compound & space group & case & functional & remark & result & measured \\
\hline
wurtzite MgO & P63mc & +1.12% shear strain between [1-100] and [11-20] & rigid-ion Morse (force field) & without LO-TO splitting & maximum zone-center phonon frequency (no LO-TO splitting) 611 cm-1 & unstrained MgO (rocksalt, Fm-3m): highest zone-centre phonon 396 cm⁻¹ (single crystal, 300 K, infrared spectroscopic ellipsometry) \\
GaBNP & #156 & at the lattice parameters of AlBNP & DFT-LDA & - & calculated smallest valence-to-conduction band gap at the same k-point 0.595 eV & - \\
Sr2ZrTiO6 & I4/m & - & r2SCAN meta-GGA & - & calculated band gap 3.11 eV & - \\
zinc-blende AlP & - & uniaxial [110] strain of +1.2% & HSE06@PBE & - & calculated smallest valence-to-conduction band gap at the same k-point 3.866 eV & unstrained AlP (F-43m): smallest direct gap 3.6 eV (298 K) \\
NaCl-type BaS & - & under 1.5 GPa & r2SCAN meta-GGA & - & T$_m$ 2551 K & BaS (Fm-3m) at ambient pressure: melting point 2230 °C, or 2503 K \\
Nb$_3$AsP$_2$ & #8 & +2% biaxial strain in (010), no Poisson relaxation & r2SCAN meta-GGA & - & E$_{strained}$ − E$_{unstrained}$ 15.48 meV per atom; average in-plane stress (σ$_{xx}$ + σ$_{yy}$)/2 (tensile > 0) 7.500 GPa & - \\
BaCaV$_2$O$_6$ & #187 & - & MACE-MPA-0 (machine-learned potential) & - & lowest q = 0 optical phonon frequency ν$_{opt}$ (minus sign if imaginary) -171.5 cm-1 & - \\
Ba2LaNbO6 & C2/m & -1% biaxial strain in the (100) plane & PET-MAD-S 1.6 (machine-learned potential) & - & E$_{strained}$ − E$_{unstrained}$ 2.797 meV per atom; average in-plane stress (σ$_{xx}$ + σ$_{yy}$)/2 (tensile > 0) -2.762 GPa & - \\
MnFePdNi$_5$ & #123 & - & GGA-PBEsol & - & magnetization M 1.21 Bohr magnetons per atom & - \\
WSeTe & - & sheet & HSE06@PBE & - & calculated band gap 1.72 eV & - \\
CeLaRu$_4$ & #216 & - & r2SCAN+rVV10 & doubtful: it includes the strain energy of another functional's geometry & formation energy per atom -0.18 eV per atom & - \\
BiSbSeTe$_2$ & - & sheet & HSE06@PBE & - & calculated band gap 1.33 eV & - \\
ordered InTe0.25Se0.25S0.5 & P3m1 & +1.5% (0001) biaxial strain & PBE+D3(BJ) & - & out-of-plane strain ε$_⊥$ for the (0001) orientation -1.167 % & - \\
WMoO4 & P-6m2 & - & HSE06 hybrid DFT & - & calculated band gap 0.97 eV & - \\
LuYAl2O6 & Pmma & Pmma order with 67% unlike pairs & GGA-PBE & - & crystal density 6.744 g/cm^3; mean nearest-neighbour distance 1.960 Å; lattice constant a 7.477 Å; b lattice parameter 5.219 Å; lattice constant c 5.223 Å & - \\
Ru & - & (10$\bar{1}$0) in-plane biaxial strain of -3% & GGA-PBE & - & cell volume per atom 13.2 Å3/atom & unstrained Ru (P63/mmc): volume 13.55 Å³/atom (diffraction) \\
HfNbSi$_2$ & #26 & - & GGA-PBEsol & - & D(E) averaged from about 0.2 eV below to about 0.2 eV above E$_F$ 0.472 states/eV per atom & - \\
ZrSSe & #187 & at the lattice parameters of WSSe & PBE+D3(BJ) & - & mean nearest-neighbour distance 2.567 Å; avg. NN distance at the Zr site (6 neighbors) 2.567 Å & - \\
Ca$_2$SnO$_4$ & #55 & [100]–[010] shear strain: +1.2% & GGA-PBE & - & E$_{strained}$ − E$_{unstrained}$ 0.416 meV per atom; shear stress τ 0.812 GPa & - \\
Li2BiNbO6 & P4/m & - & GGA-PBEsol & - & cell volume per atom 12.0 Å3/atom & - \\
Ti$_2$GaAl & #123 & (001) in-plane biaxial strain of +0.75% & MACE-MPA-0 (machine-learned potential) & - & cell volume per atom 16.0 Å3/atom & - \\
Cs3Bi2 & C2/c & +1% uniaxial strain along [100], other dimensions held & MACE-MPA-0 (machine-learned potential) & - & E$_{strained}$ − E$_{unstrained}$ 0.365 meV per atom; longitudinal stress in uniaxial tension (+) or compression (−) 0.214 GPa & - \\
WHf$_3$S$_4$Te$_4$ & #156 & - & GGA-PBE & doubtful: it includes the strain energy of another functional's geometry & formation energy per atom -0.75 eV per atom & - \\
B2 NiAl & Pm-3m & -3% biaxial strain in the (110) plane, other dimensions held & GGA-PBEsol & - & D(E) averaged from about 0.2 eV below to about 0.2 eV above E$_F$ 0.391 states/eV per atom; average Fermi velocity 7.259 10⁵ m/s; E$_{strained}$ − E$_{unstrained}$ 31.28 meV per atom; average in-plane stress (σ$_{xx}$ + σ$_{yy}$)/2 (tensile > 0) -15.19 GPa & - \\
Ga$_2$AlP$_3$ & #156 & - & DFT-LDA & - & electron band mass 0.37 mₑ & - \\
RbC8 & Fddd & at 16 GPa & r2SCAN meta-GGA & - & maximum distance from Rb to its first-shell neighbors 2.859 Å; ΔV/V$_0$ -16.62 % & - \\
Cs$_3$MgNi$_2$F$_9$ & #194 & - & r2SCAN meta-GGA & - & maximum local spin moment 1.760 Bohr magnetons & - \\
BGeTe & - & sheet & GGA-PBE & doubtful: the k-mesh, or the interpolation on it, may be too coarse & average two-dimensional elastic modulus E$_{2D}$ 77.59 N/m & - \\
Ni & - & - & WC & - & D(E) averaged from about 0.2 eV below to about 0.2 eV above E$_F$ 1.713 states/eV per atom; average Fermi velocity 2.780 10⁵ m/s; spin polarization near E$_F$ -79.08 %; maximum local spin moment 0.632 Bohr magnetons; C11 279.0 GPa; C12 176.4 GPa & ordered moment 0.6 μB (fcc, for Ni, 0 K, neutron diffraction), C11 250 GPa (single crystal, 298 K, demagnetised), C12 147 GPa (single crystal, bulk value, ultrasonic) \\
BaSrTi$_2$O$_6$ & #123 & - & PET-OMAD-S (machine-learned potential) & doubtful: the cells may differ in a second way, such as a distortion that only some of them made, so their differences needn't come from the stated change & cell volume per atom 12.2 Å3/atom & - \\
PdCuPtSn & #216 & at the lattice parameters of AgCuPtSn & GGA-PBE & - & calculated band gap 0.00 eV & - \\
Sc$_4$GeAlC$_2$ & #187 & +3% [0001] uniaxial strain, lateral dimensions fixed & r2SCAN meta-GGA & - & calculated band gap 0.00 eV & - \\